Computed values

monoclinic CoAu$_{2}$Cu$_{3}$ [P2/m], +1% (001) biaxial strain; PBE; distance from Cu to its farthest first-shell neighbor: 2.753 Å; lattice strain Δd/d$_{0}$ of the (001) planes: -0.778 %
Mg2ZrSnO6 [Fm-3m]; PBEsol; mean atomic volume: 13 Å3/atom
monoclinic ordered Zr$_{0.25}$Ti$_{0.75}$Si$_{0.75}$Ge$_{0.25}$ [Pm], -3% (001) biaxial strain; PBEsol (remark: doubtful); strain energy: 23.95 meV/atom
Sn5Ge3O8 [Cm], at 1 GPa; rev-vdW-DF2; distance from O to its farthest first-shell neighbor: 2.415 Å; volumetric strain: -3.685 %
monoclinic ordered Hf$_{0.875}$Zr$_{0.125}$C [C2/m], 10 GPa; optB86b-vdW; electronic density of states near the Fermi level (within about 0.4 eV): 0.141 states/eV per atom
orthorhombic SnWO$_{5}$ [Pmc2$_{1}$], uniaxial ε_[001] = +2%, ε$_{⊥}$ = 0; HSE06@PBE; calculated band gap: 3.4 eV
hexagonal WC$_{2}$ [P6$_{2}$22]; MACE-MPA-0 (machine-learned potential) (remark: without LO-TO splitting); highest Γ-point phonon frequency: 583 cm⁻¹
orthorhombic H$_{2}$Mg$_{2}$SiO$_{5}$ [Imm2], -1% (001) biaxial strain; PBEsol; hole effective mass (harmonic mean over directions): 5.851 m_0; strain energy: 1.217 meV/atom; ⟨σ$_{∥}$⟩ (tension positive): -1.490 GPa
hexagonal WC [P6$_{3}$/mmc], 10 GPa; PBE; mean atomic volume: 10 Å3/atom [experiment: WC (P-6m2) at ambient pressure: volume = 10.32 Å³/atom (diffraction)]
cubic perovskite BaMoO3 [Pm-3m], +3% biaxial strain in the (110) plane, other dimensions held; PBEsol; avg. NN distance r$_{NN}$: 2.202 Å; minimum distance from Mo to its nearest neighbors: 2.036 Å; distance from Mo to its farthest first-shell neighbor: 2.066 Å
orthorhombic RuCoAs [Pnma]; PBE; mean atomic volume: 13 Å3/atom
rhombohedral MgGd$_{3}$Ni$_{14}$ [R3m]; PBE+U; largest single-site spin moment (m$_{max}$): 6.950 μ_B
rhombohedral CoAg$_{2}$Al$_{2}$ [R-3m], non-spin-polarized; LDA; electronic density of states near the Fermi level (within about 0.4 eV): 0.582 states/eV per atom
trigonal HfMoSi$_{2}$C$_{4}$ [P3m1]; PET-OMat-S (machine-learned potential) (remark: without LO-TO splitting); highest Γ-point phonon frequency: 861 cm⁻¹
tetragonal Fe$_{5}$B$_{2}$Si [I4/mcm], uniaxial strain ∥ [001]: -0.75%; PBE; unit-cell edge length a: 5.541 Å; c-axis lattice parameter: 10.26 Å; crystal density: 6.937 g/cm³; avg. NN distance r$_{NN}$: 2.108 Å; minimum distance from Fe to its nearest neighbors: 2.141 Å; distance from Fe to its farthest first-shell neighbor: 2.564 Å [experiment: unstrained Fe5B2Si (tetragonal Cr5B3 type, I4/mcm): a = 5.551, c = 10.336 Å (300 K, powder XRD)]
tetragonal BaAu$_{3}$Ga$_{4}$ [P4/mmm]; PBE; electronic density of states near the Fermi level (within about 0.2 eV): 0.426 states/eV per atom